Computed values

Task: estimate the r2SCAN meta-GGA result for RbN₂ [I4/mmm, #139].
Answer: volume 21.4 Å³ per atom

Task: estimate the MACE-MPA-0 (machine-learned potential) result for ordered NiGe₀.₅Si₀.₅ [Pmc2₁, #26] (under biaxial strain of +3% in the (010) plane).
Answer: energy relative to the unstrained cell 14.04 meV/atom and mean in-plane stress, positive in tension 5.534 GPa

Q: What does GGA-PBE give for C15 TaV2 [Fd-3m] (on the lattice of HfV2)?
A: The density of states within about 0.2 eV of the Fermi level is 1.500 states/eV per atom.

Task: estimate the GGA-PBEsol result for TiTaCo₆ [P4/mmm, #123].
Answer: lattice constant a 3.570 Å, lattice constant c 7.114 Å, density 10.67 g/cm³, mean distance to the nearest neighbour 2.505 Å, shortest distance from Ta to its first shell of neighbours 2.524 Å and longest distance from Ta to its first shell of neighbours 2.541 Å

Q: What does GGA-PBE give for BaPbTiSnO₆ [F4̄3m, #216] (uniaxial strain ∥ [001]: -1.2%)?
A: The energy relative to the unstrained cell is 1.334 meV/atom and the uniaxial stress, positive in tension is -2.610 GPa.

Q: What does PET-OMat-S (machine-learned potential) give for SnGeSeTe [R3m] (+1.12% shear strain between [0001] and [1-100])?
A: The energy relative to the unstrained cell is 0.241 meV/atom and the shear stress is 0.238 GPa.

Q: What does GGA-PBE give for ordered Si₀.₅Ge₀.₅ [P3m1, #156] (at 1 gigapascals) (remark: without LO-TO splitting)?
A: The highest zone-center phonon is 481 cm⁻¹.
In the lab, Si0.5Ge0.5 (diamond-type random alloy, Fd-3m) shows a highest zone-centre phonon of 490 cm⁻¹ (film, 300 K, Raman scattering).

Q: What does EAM (force field) give for L12 FeCu₃ (remark: not the ground state)?
A: The bulk modulus is 130 GPa.